Computed values

We ran DFT-HSE06 on the cadmium mercury telluride Cd2HgTe3 (space group Pmn21, no. 31) and found that its calculated largest gap near EF is 0.873 eV and its calculated E_LUMO − E_HOMO is 0.873 eV.
When a neutral selenium vacancy defect (3-fold site) in a sheet of scandium selenide ScSe2 (supercell of 36 atoms) is calculated with DFT-HSE06, the calculated largest gap near EF is 2.451 eV and the calculated E_LUMO − E_HOMO is 2.451 eV.
When sulfur-site phosphorus in Ga4Se3S (space group C2/m, no. 12) (1/4 substitution) is calculated with HSE06+D3(BJ), the calculated largest gap near EF is 1.153 eV and the calculated E_LUMO − E_HOMO is 0.000 eV.
We ran sX-LDA on LiCoC4O4 (space group P-43m, no. 215) and found that its calculated largest gap near EF is 4.836 eV and its calculated E_LUMO − E_HOMO is 4.836 eV.
We ran DFT-r2SCAN on a neutral Se vacancy (next to 3 Cd and 1 Hg) in Cd3HgSe2Te2 (space group Pm) (32-atom cell) and found that its calculated largest gap near EF is 0.841 eV and its calculated E_LUMO − E_HOMO is 0.841 eV.
We ran DFT-HSE06 on germanium-site silicon (site 1 of 2) in CuGe2As3 (space group Cc, no. 9) (1/12 substitution) (remark: doubtful: the cell isn't fully relaxed) and found that its calculated largest gap near EF is 0.263 eV and its calculated E_LUMO − E_HOMO is 0.263 eV.
When the potassium niobium oxide K3NbO8 (space group I-42m, no. 121) is calculated with DFT-HSE06, the calculated largest gap near EF is 4.627 eV and the calculated E_LUMO − E_HOMO is 4.627 eV.
We ran B1WC on gallium-site thallium in magnesium gallium tin arsenide MgGa2SnAs4 (space group I-42m, no. 121) (1/8 substitution) and found that its calculated largest gap near EF is 0.911 eV and its calculated E_LUMO − E_HOMO is 0.911 eV.
We ran DFT (LDA) on aluminum-site zinc in lithium aluminum hydride (space group I41/a, no. 88) (25% Zn doping) and found that its calculated largest gap near EF is 2.257 eV and its calculated E_LUMO − E_HOMO is 0.000 eV.
When oxygen-site fluorine (site 2 of 3) in RbSO2H (space group C2/m, no. 12) (1/16 substitution) is calculated with SCAN0 (remark: doubtful), the calculated largest gap near EF is 3.385 eV.
We ran rVV10 on SrCaI4 (space group P2/m) and found that its calculated largest gap near EF is 3.216 eV and its calculated E_LUMO − E_HOMO is 3.216 eV.
When a neutral H interstitial in NaHgBiF6 (space group P3) (27-atom cell) is calculated with DFT-PBEsol, the calculated largest gap near EF is 2.414 eV and the calculated E_LUMO − E_HOMO is 0.174 eV.
When AgGaSTe (space group I212121, no. 24) is calculated with DFT (LDA), the calculated largest gap near EF is 0.421 eV and the calculated E_LUMO − E_HOMO is 0.421 eV.
We ran DD-PBE0 on a neutral calcium vacancy defect in rubidium calcium chloride (space group R3c, no. 161) (supercell of 40 atoms) and found that its calculated largest gap near EF is 6.410 eV, its total spin moment ms of the cell is 2 μ_B and its maximum site-projected spin moment is 0.238 μ_B.
When a neutral O interstitial in CaBi2ZrO6 (space group R3) (30-atom cell) is calculated with DFT-r2SCAN, the calculated largest gap near EF is 3.283 eV and the calculated E_LUMO − E_HOMO is 3.283 eV.
We ran MS0 on bismuth-site iridium (site 2 of 2) in GeBi4Te7 (space group P-3m1, no. 164) (1/12 substitution) and found that its calculated largest gap near EF is 0.464 eV and its calculated E_LUMO − E_HOMO is 0.464 eV. Measurements on undoped GeBi4Te7 (layered, alternating Bi2Te3 quintuple and GeBi2Te4 septuple layers, PbBi4Te7 type, P-3m1) find a band gap of 0.17 eV (single crystal, 23 K, ARPES).
We ran r²SCAN+D3(BJ)-ATM on InGa5P3As3 (space group Pmm2, no. 25) and found that its calculated largest gap near EF is 1.377 eV and its calculated E_LUMO − E_HOMO is 1.377 eV.
We ran r²SCANh on arsenic-site phosphorus in chalcopyrite cadmium tin arsenide (1/20 substitution) and found that its calculated largest gap near EF is 0.414 eV and its calculated E_LUMO − E_HOMO is 0.414 eV. When undoped CdSnAs2 (chalcopyrite, I-42d) is measured, the band gap is 0.26 eV.
When a neutral oxygen vacancy defect (site 5 of 6) in a sheet of HBiSe2O6 (supercell of 30 atoms) is calculated with DFT-HSE06, the calculated largest gap near EF is 3.322 eV and the calculated E_LUMO − E_HOMO is 3.322 eV.
We ran DFT-HSE06 on zinc-blende InAs (space group F-43m) and found that its calculated largest gap near EF is 0.419 eV and its calculated E_LUMO − E_HOMO is 0.419 eV. As measured, it has a band gap of 0.36 eV (zinc blende).
When tin-site lead in a sheet of hafnium tin platinum selenide HfSnPtSe6 (1/4 substitution) is calculated with DFT-r2SCAN, the calculated largest gap near EF is 0.651 eV and the calculated E_LUMO − E_HOMO is 0.651 eV.
We ran DFT-PBEsol on Lu substituting for Te (4-fold site) in Ga2Te5 (space group I4/m) (1 in 20) and found that its calculated largest gap near EF is 0.447 eV and its calculated E_LUMO − E_HOMO is 0.000 eV. In the lab, Ga2Te5 (I4/m) shows a smallest direct gap of 1.36 eV (film, optical absorption corrected for scattering).
We ran DFT-HSE06 on Sr6SeTe5 (space group C2/m, no. 12) and found that its calculated largest gap near EF is 2.538 eV and its calculated E_LUMO − E_HOMO is 2.538 eV.
We ran DFT-HSE06 on yttrium-site titanium (site 1 of 2) in hexagonal YGaO3 (space group P63cm, no. 185) (1/6 substitution) and found that its calculated largest gap near EF is 3.021 eV, its calculated E_LUMO − E_HOMO is 1.685 eV, its total spin moment ms of the cell is 1 μ_B and its maximum site-projected spin moment is 0.896 μ_B.
We ran DFT (LDA) on bismuth-site antimony (site 3 of 3) in bismuth indium sulfide Bi3InS6 (space group Cm, no. 8) (1/9 substitution) and found that its calculated largest gap near EF is 0.765 eV and its calculated E_LUMO − E_HOMO is 0.765 eV.
We ran DFT (LDA) on carbon-site boron in BaZnCO3F2 (space group P63/m, no. 176) (25% B doping) and found that its calculated largest gap near EF is 4.534 eV and its calculated E_LUMO − E_HOMO is 0.044 eV.
We ran B3LYP on tantalum-site arsenic in M'-yttrium tantalate (space group P2/c, no. 13) (1/4 substitution) and found that its calculated largest gap near EF is 5.925 eV and its calculated E_LUMO − E_HOMO is 5.925 eV. As measured, undoped YTaO4 (P2/c) has a band gap of 5.1 eV (powder, absorption edge and luminescence excitation).
We ran DFT-HSE06 on Nb4Co5Sb5 (space group I-4) and found that its calculated largest gap near EF is 1.501 eV and its calculated E_LUMO − E_HOMO is 1.501 eV.
We ran DFT-PBEsol on strontium-site lead (site 2 of 2) in strontium copper oxide Sr5Cu2O8 (space group I4/mmm, no. 139) (1/15 substitution) (remark: doubtful) and found that its calculated largest gap near EF is 0.249 eV.
We ran TPSSh on 2H-MoTe2 (space group P63/mmc) and found that its calculated largest gap near EF is 1.167 eV and its calculated E_LUMO − E_HOMO is 1.167 eV. In experiments on it, the band gap is 1.0 eV (indirect, bulk).
We ran DFT (LDA) on a neutral cadmium-on-zinc antisite (site 3 of 3) in cadmium zinc oxide CdZn5O6 (space group C2/m, no. 12) (supercell of 24 atoms) and found that its calculated largest gap near EF is 0.501 eV and its calculated E_LUMO − E_HOMO is 0.501 eV.
We ran DFT-HSE06 on silver-site cadmium in sodium silver indium telluride NaAgIn2Te4 (space group I-4, no. 82) (1/4 substitution) and found that its calculated largest gap near EF is 1.224 eV and its calculated E_LUMO − E_HOMO is 0.000 eV.